Computed values

crystal & space group & system & method & remark & result & observed \\
\hline
ZnPbSeTe & P3m1 & on the lattice of ZnHgSeTe & PBE & - & average nearest-neighbor distance ⟨d$_{NN}$⟩ 2.660 Å; mean Pb-site bond distance (CN = 4) 2.968 Å & - \\
rock-salt MgSe & Fm-3m & - & GW (G₀W₀@PBE) & - & calculated energy gap 2.88 eV & MgSe (zinc blende, F-43m): band gap 4.05 eV (300 K) \\
PbCu$_{2}$GeSe$_{4}$ & I$\bar{4}$ & -1.5% (001) biaxial strain & PBE & - & mean atomic volume 25.9 Å^3/atom & - \\
Be3MgO4 & I-42m & - & MACE-MPA-0 (machine-learned potential) & - & lowest optical-branch frequency at the BZ center (negative for an imaginary mode) 327.6 cm⁻¹ & - \\
Mg$_{3}$H$_{4}$O$_{5}$ & P$\bar{3}$m1 & -1% [1$\bar{1}$00] uniaxial strain & PBE0@PBE & - & calculated minimum vertical band gap 6.806 eV & - \\
Ni$_{3}$IrGeSi$_{3}$ & Pm & under biaxial strain of +1.5% in the (001) plane, other dimensions fixed & PBEsol & - & density of states within about 0.2 eV of the Fermi energy 0.289 states/eV per atom; ΔE vs. the undeformed cell 7.318 meV atom⁻¹; mean in-plane stress σ$_{∥}$ (positive = tensile) 6.128 GPa & - \\
WSSe & R3m & - & rev-vdW-DF2 & - & calculated minimum vertical band gap 1.738 eV & WSSe (alloy, P63/mmc): optical gap 1.77 eV (1 layer, micro-photoluminescence peak) \\
δ-tantalum mononitride & - & - & PBE & without LO-TO splitting & top zone-centre optical mode 385 cm⁻¹ & - \\